Calculated properties

| Crystal | Space group | Case | Method | Remark | Result | experiment |
|---|---|---|---|---|---|---|
| Mg2Cu3Ag | R-3m | - | DFT-LDA | doubtful: the cell and its end members may not have kept one structure | ΔE$_{mix}$ vs. Fd-3m MgCu$_2$ and Fd-3m MgAg$_2$ 18.58 meV atom⁻¹ | - |
| Cu2O | Pn-3m | F substituting for O, 1 in 8 | SevenNet-0 (machine-learned potential) | - | substitution energy 0.29 eV | - |
| chalcopyrite ZnSiP2 | I-42d | neutral P-on-Zn antisite, 32-atom cell | DFT-LDA | - | average displacement of first-nearest-neighbor atoms away from the defect site 0.038 Å; maximum host-atom displacement 0.053 Å | - |
| ZrHf$_7$C$_8$ | P4/mmm | neutral C vacancy (site 3 of 4), 32-site supercell, all Δμ = 0 relative to the elemental phases | GGA-PBE | - | formation energy E$_f$ 1.45 eV | - |
| WSSe | R3m | ultrathin sheet, 3 layers thick | GGA-PBEsol | - | calculated lowest direct band-gap energy E$_{dir}$ 0.325 eV | WSSe (alloy, P63/mmc): optical gap 1.77 eV (1 layer, micro-photoluminescence peak) |
| Pt$_2$HfSe$_6$ | C2/m | - | MACE-MPA-0+D3(BJ) (machine-learned potential) | - | formation energy per atom -0.67 eV atom⁻¹ | - |
| Al2PAs | P3m1 | - | GGA-PBE | - | calculated energy band gap 1.71 eV | - |
| HfVO4 | P-421m | (100) surface, 9.3 Å film | WC | - | largest local spin magnetic moment μ$_{spin}$ 1.442 μ_B | - |
| chalcopyrite BeSiAs$_2$ | - | (110) face, 15.1 Å thick film | MACE-MPA-0 (machine-learned potential) | - | surface energy σ 0.82 J m-2 | - |
| ordered In0.5Al0.25Ga0.25Sb | I-42m, no. 121 | - | GGA-PBEsol | doubtful: the gap is so narrow that the bands may be crossed or inverted | calculated energy band gap 0.09 eV | - |
| cubic CrN | - | (110) face, 8.6 Å thick film | revPBE | not the ground state; doubtful: it includes the strain energy of another functional's geometry | surface energy σ 1.00 J m-2 | - |
| GaSb | - | neutral Ga antisite on the Sb site, Ga-rich environment, 32 atoms per supercell | GGA-PBEsol | doubtful | formation energy E$_f$ 0.50 eV | - |
| Ti3Pt2NiGe3 | I-4m2 | (100) surface, 8.3 Å film | GGA-PBE | - | work function 4.12 eV | - |
| Cd$_2$CaSb$_2$ | P-3m1 | (10-11) face, 10.6 Å thick film | PBE+D3(BJ) | - | calculated lowest direct band-gap energy E$_{dir}$ 0.780 eV | - |
| Pt3SSe5 | Cm | Sb substituting for Se (site 5 of 5), 1 in 15 | rev-vdW-DF2 | - | density of states within about 0.4 eV of the Fermi energy 0.280 states/eV per atom | - |
| Li2MgPb | P63/mmc | (0001) surface, 8.6 Å film | GGA-PBE | doubtful: the k-mesh, or the interpolation on it, may be too coarse | work function 2.79 eV | - |
| rock salt PbS | - | - | DFT-LDA | doubtful: the gap is so narrow that the bands may be crossed or inverted | calculated energy band gap 0.06 eV | band gap 0.42 eV (300 K) |
| AlTi$_2$N | Cmcm | neutral Al vacancy, biaxial ε$_∥$ = -0.5%, (10-10) plane in the ordered lattice's basis, cell size 32 atoms | GGA-PBEsol | - | average displacement of first-nearest-neighbor atoms away from the defect site -0.011 Å; maximum host-atom displacement 0.050 Å | - |
| Ga5As4Sb | Cm | neutral F interstitial, 30-atom cell, from the pure elements | PBEsol+D3 | doubtful: it includes the strain energy of another functional's geometry | formation energy E$_f$ -2.22 eV | - |
| Zn$_4$MgO$_5$ | R3m | neutral O vacancy (site 2 of 5), 30-site supercell, all Δμ = 0 relative to the elemental phases | SevenNet-l3i5 (machine-learned potential) | - | formation energy E$_f$ 4.02 eV | - |
| AlGe2S5Sb | P3m1 | sheet, 1L | HSE06@PBE | - | calculated energy band gap 1.00 eV | - |
| LaNi2Si | R-3m | (11-20) surface, 8.0 Å film | rVV10 | doubtful: it includes the strain energy of another functional's geometry | surface energy σ 1.50 J m-2 | - |
| hcp Cd | - | substitutional Pb, biaxial ε$_∥$ = +2% on (0001), doping level 1/36 | GGA-PBE | - | lattice parameter along the a axis 3.096 Å; c 5.540 Å; average distance from the dopant site to its 12 nearest neighbors 3.262 Å; relative change in volume per atom 6.058 % | - |
| RbCs | - | slab model of the (010) surface, ~13 Å thick, indexed on the ordered crystal's axes | GGA-PBEsol | - | work function 2.18 eV | - |